Simulation summary

crystal  method  mean atomic volume [Å³ per atom]  measured
beta-zinc pyrovanadate  PBE  13  volume = 12.71 Å³/atom (diffraction)